First-principles data

Zr3S2Se2Te2 (P-3m1), +2% biaxial strain in the (0001) plane / HSEsol / calculated min. direct gap 0.820 eV
Ni2CuSn (Fm-3m), +3% uniaxial strain along [110] / GGA-PBEsol / V/N 12.8 Å³/atom [measured: unstrained Ni2CuSn (Fm-3m): volume = 13.05 Å³/atom (diffraction)]
C2H6Hg2O6S2 (C2/c), at 4.5 GPa / rVV10 / V/N 10.9 Å³/atom
AsCaIZn (R-3m), +1.8% shear strain between [1-100] and [0001] / r2SCAN+D4 / reciprocal of the direction-averaged inverse hole effective mass 0.317 m_e